Q: What does r2SCAN+rVV10 give for NdVO3 in #221 (under 6 GPa)?
A: The net spin moment is 1.00 μB per atom.

When unstrained HfSiO4 (I41/amd) is measured, the highest zone-centre phonon is 1022 cm⁻¹ (powder, Raman spectroscopy).
Q: What does PET-OMat-S (machine-learned potential) give for HfSiO4 in #65 (uniaxial strain ε = +0.75% along [001]) (remark: without LO-TO splitting)?
A: The highest phonon wavenumber at q = 0 (without LO–TO splitting) is 830 cm⁻¹.

Task: estimate the PBEsol result for Ta2Ru2RhCo3 in #12.
Answer: mean atomic volume 13.1 Å³/atom

Task: estimate the GFN1-xTB (tight binding) result for Sn5Ge4Si in #160.
Answer: bulk modulus 61 GPa